PdO2 (palladium oxide) [P-3m1, No. 164], temperature: 300, bands: hse06, carriers: holes, doping: 20 / AMSET (r²SCAN's bands fitted to HSE06's, without spin-orbit coupling) / Seebeck coefficient with 10²⁰ holes per cm³ at 300 K by AMSET: 351 μV/K / peak power factor with holes at 300 K by AMSET: 39.4 μW/(cm K²) / peak power factor with holes at 300 K by AMSET along the best axis: 47.0 μW/(cm K²) / ratio of the best axis's peak power factor with holes at 300 K by AMSET to the worst axis's at that doping: 1.9 / peak figure of merit with holes at 300 K for an assumed lattice: 0.78
KSnSb (potassium tin antimonide) [P63mc, No. 186], temperature: 300 / Boltzmann equation in r²SCAN / mean lattice thermal conductivity at 300 K by the Boltzmann equation in r2SCAN: 1.62 W/(m K) / lattice thermal conductivity in its worst direction at 300 K by the Boltzmann equation in r2SCAN: 0.89 W/(m K) / ratio of the best direction's lattice thermal conductivity to the worst's at 300 K by the Boltzmann equation in r2SCAN: 2.22 / mean width of the phonons, as a share of their frequency, at 300 K by the Boltzmann equation in r2SCAN: 3.02 % / share of the lattice thermal conductivity that is tunnelling between modes at 300 K by the Boltzmann equation in r2SCAN: 4.65 %
GaGeAsTe [R3m] / DFT-HSE06 / computed least direct gap: 0.57 eV
Y-Sc-Ru compound Y2ScRu2 [C2/c, No. 15] / DFT-PBEsol / formation energy: -0.34 eV per atom
Hg3O2 (mercury oxide) [R32, No. 155] / r²SCAN+D4 / volume: 19.0 Å³ per atom
Ba2SiSb4 [P-1] / Boltzmann equation in r²SCAN (remark: without scattering by electrons; metallic, and in good metals electrons carry most of the heat; the lattice part leaves out scattering by electrons, so may be too high) / ratio of the best direction's lattice thermal conductivity to the worst's at 300 K by the Boltzmann equation in r2SCAN: 1.52 / lattice thermal conductivity in its worst direction at 300 K by the Boltzmann equation in r2SCAN: 0.96 W/(m K) / mean lattice thermal conductivity at 300 K by the Boltzmann equation in r2SCAN: 1.14 W/(m K)
AlAsMg2N4 [I-4, No. 82], temperature: 300 / r²SCAN+rVV10 / lattice thermal conductivity along c at 300 K by the Boltzmann equation in r2SCAN: 64.88 W/(m K)
Nd3AlS6 (neodymium aluminum sulfide) [Cmc21, No. 36] / HSEsol / formation energy: -2.08 eV per atom
N3O10RbTi [P21, No. 4] / r²SCAN+rVV10 / shear modulus: 8 GPa / Young's modulus: 20 GPa
K6CaCl8 (potassium calcium chloride) [Fm-3m, No. 225] / DFT-r2SCAN / computed least direct gap: 5.98 eV
Mg2FeF6 (magnesium iron fluoride) [P42/mnm, No. 136] / r²SCAN+U / computed band gap: 3.62 eV
O2Si [C2/m, No. 12] / DFT-HSE06 / computed least direct gap: 7.63 eV [measured: O2Si (P42/mnm): optical gap 8.75 eV (single crystal, 290 K, optical absorption threshold)]
CoGeNaO4 [P2/m, No. 10] / DFT-r2SCAN / density: 4.71 g/cm³ / energy above competing phases: 32 meV/atom / cohesive energy: 4.70 eV/atom
TaAs (tantalum arsenide) [P-6m2, No. 187] / Boltzmann transport in two models of scattering (r²SCAN's bands fitted to HSE06's, with spin-orbit coupling) / two-signed Seebeck coefficient at 600 K: 0.0 μV/K
CdCu2Ga2Hg3Mg2Te10 [C2, No. 5], (150) surface / DFT-r2SCAN / surface energy: 0.29 J/m²
As2HgO6 [P-31m, No. 162], temperature: 300, grain: 50 / Boltzmann equation in PET-MAD, on a structure that the potential relaxed and DFT didn't / mean lattice thermal conductivity in grains of 50 nm at 300 K by the Boltzmann equation in a learned potential: 6.10 W/(m K)
NaIn2Se2 (sodium indium selenide) [R-3m, No. 166] / r²SCAN+rVV10 / formation energy: -0.83 eV per atom
AsS3Sc [R-3, No. 148] / DFT-HSE06 / computed band gap: 1.45 eV
CoNiBe2 [Fm-3m], (331) surface, no spin / DFT-r2SCAN / surface energy: 3.36 J/m²
Th2S3 (thorium sulfide) [Pnma, No. 62] / time-dependent r²SCAN / main peak of electron energy loss by TDDFT: 27.6 eV
Al2N4SiZn [I-42m, No. 121] / DFT-r2SCAN / density: 4.09 g/cm³ / energy above competing phases: 14 meV/atom / cohesive energy: 5.35 eV/atom
La2Pd2O5 (lanthanum palladium oxide) [P42/m, No. 84] / DFT-HSE06 / computed least direct gap: 3.01 eV / density: 7.54 g/cm³ / energy above competing phases: -56 meV/atom [measured: density 7.555 g/cm³ (powder, X-ray)]
HfRhBi [Pnma], (111) surface / r²SCAN+rVV10 / work function: 4.01 eV
Na-Bi compound NaBi3 [Cmmm, No. 65] / r²SCAN, for the best-conducting or the mean polarisation (remark: above a zero of ε1 at 0.42 eV that is too damped to count) / energy of the lowest plasmon for the best-conducting or the mean polarisation: 12.30 eV